Compound, Space group, Case, Theory, Remark, Work function [eV], observed
2H-TaS2, P63/mmc, "sheet, 4 layers", DFT (PBE), -, 6.0, TaS2 (P63/mmc): work function 5.6 eV
indium copper oxide InCu3O2, #3, "(100) facet, 9.1 Å thick film", DFT (PBE), -, 3.9, -
Ni2Cu3, C2/m, "(100) surface, 10.8 Å film", DFT (LDA), doubtful, 4.9, -
iron titanium sulfide FeTi2S4, #12, "(001) facet, 10.0 Å thick film", DFT (PBE), doubtful, 5.1, -